AlB5N6 (space group R32) | PBE+D3(BJ) | unit-cell parameter a: 4.527 Å | unit-cell parameter c: 19.28 Å | density: 2.402 g cm⁻³ | nearest-neighbor distance averaged over all atoms: 1.487 Å
CdSe2Sn, isolated sheet, uniaxial ε = +0.75% along the shortest lattice translation | r2SCAN (remark: doubtful) | ionisation energy: 5.70 eV
trigonal GeSi2 (space group P3m1), +1% strain applied along the [0001] axis | PBEsol | mean transverse strain ε_trans: -0.165 %
tetragonal Ba2O6SnTi (space group P4/mmm), +3% biaxial strain parallel to (110), zero out-of-plane strain | PBEsol | mean in-plane stress σ∥ (positive = tensile): 9.737 GPa
Rb2TaNbO6 (space group Fm-3m), at 2.5 GPa | HSE06@PBE | computed energy gap: 3.66 eV
NiCuAl (space group P3m1) | PBE | D(EF): 0.499 states/eV per atom | average Fermi velocity: 5.218 10⁵ m/s
NbMo3N4 (space group P-6m2), +1% biaxial strain in the (10-10) plane | r2SCAN | average DOS within approximately ±0.2 eV of the Fermi level: 0.339 states/eV per atom | E_strained − E_unstrained: 4.563 meV atom⁻¹ | mean in-plane stress σ∥ (positive = tensile): 7.269 GPa
cubic iridium monosilicide (IrSi) (space group P213), -0.5% strain applied along the [001] axis | CHGNet 0.3.0 (machine-learned potential) | E_strained − E_unstrained: -0.107 meV atom⁻¹ | uniaxial stress (tension positive): 0.414 GPa
monoclinic LiMnS2 (space group C2/m) | LDA (remark: not the ground state; doubtful: it includes the strain energy of another functional's geometry) | heat of formation: -1.04 eV/atom
tetragonal CdCu2MgO4 (space group P4mm), under 2.5 GPa | r²SCAN+rVV10 | unit-cell parameter a: 3.870 Å | unit-cell parameter c: 6.376 Å | density: 5.700 g cm⁻³ | nearest-neighbor distance averaged over all atoms: 1.979 Å | minimum first-shell coordination distance d_min of Mg: 1.935 Å | maximum distance from Mg to its first-shell neighbors: 1.935 Å
rhombohedral Al5As3P2 (space group R3m) | r2SCAN | atomic volume: 21.9 Å³ per atom
monoclinic BaO6SrZr2 (space group Pm) | rigid-ion Morse (force field) (remark: doubtful) | minimum optical phonon frequency ω_min at the Γ point (imaginary modes negative): -25.28 cm-1
rhombohedral MgPbSeTe (space group R3m) | PBEsol | heat of formation: -0.71 eV/atom
tetragonal AlGa7P8 (space group P-4m2) | GFN1-xTB (tight binding) | atomic volume: 22.4 Å³ per atom
TaBiI (space group P3m1) | PBE+D3(BJ) | average DOS within approximately ±0.2 eV of the Fermi level: 0.729 states/eV per atom | average Fermi velocity: 3.961 10⁵ m/s
tetragonal O5SbTa (space group I4mm), under 7.5 GPa | PBE (remark: doubtful) | hole effective mass (harmonic mean over directions): 1.549 m_0
LaIr2 (space group Fd-3m) | SCAN | computed energy gap: 0.00 eV [measured: band gap 0 eV (a metal, no gap)]
half-Heusler HfCoBi (space group F-43m) | rSCAN | computed energy gap: 1.16 eV
cubic GeO6Sr2Ti (space group Fm-3m) | r2SCAN | heat of formation: -3.02 eV/atom
hexagonal C2HfSi (space group P63mc), +0.8% isotropic strain within the (0001) plane | PBEsol | minimum optical phonon frequency ω_min at the Γ point (imaginary modes negative): 50.01 cm-1
Li3SbO4 (space group I4/mmm), +0.8% biaxial strain in the (001) plane | PBEsol | E_strained − E_unstrained: 1.025 meV atom⁻¹ | mean in-plane stress σ∥ (positive = tensile): 2.508 GPa
tetragonal chromium mononitride (CrN) (space group I4/mmm) | PBE | atomic volume: 8.9 Å³ per atom [measured: CrN (Fm-3m): volume 8.92 Å³/atom (diffraction)]
hcp elemental silver | vdW-DF-cx | minimum optical phonon frequency ω_min at the Γ point (imaginary modes negative): 75.11 cm-1
trigonal Ga7InSSe7 (space group P3m1) | LDA | CBM effective mass: 0.11 m_0
trigonal Cd4GeO8Si (space group P3m1) | PBEsol | atomic volume: 13.5 Å³ per atom
cubic cadmium selenide (CdSe) (space group Fm-3m) | PBE | unit-cell parameter a: 5.743 Å | density: 6.712 g cm⁻³ | nearest-neighbor distance averaged over all atoms: 2.871 Å | minimum first-shell coordination distance d_min of Se: 2.871 Å | maximum distance from Se to its first-shell neighbors: 2.871 Å [measured: CdSe (cadmoselite, wurtzite type, P63mc): density 5.66 g/cm³ (X-ray density)]
tetragonal CaO4SrV (space group I4mm), -1.6% strain applied along the [001] axis | PBEsol | net magnetization: 0.11 μB per atom
orthorhombic Al3HfNi3Zr2 (space group Amm2), +1.5% isotropic strain within the (001) plane | PBE | average DOS within approximately ±0.2 eV of the Fermi level: 0.527 states/eV per atom | E_strained − E_unstrained: 4.625 meV atom⁻¹ | mean in-plane stress σ∥ (positive = tensile): 3.128 GPa
rhombohedral C7Si3 (space group R3m) | r2SCAN (remark: doubtful: it includes the strain energy of another functional's geometry) | heat of formation: 0.31 eV/atom
Mo2SSe3, isolated sheet, biaxially strained in plane by -0.75% | PBEsol (remark: doubtful) | CBM effective mass: 0.65 m_0
tetragonal Ca2CoO6V (space group P4/mmm) | PBE | computed energy gap: 0.00 eV
CoZrH3 (space group Cmcm), no spin | LDA (remark: doubtful: it includes the strain energy of another functional's geometry) | total energy with respect to the ferromagnetically initialised solution: -1.02 meV per Co atom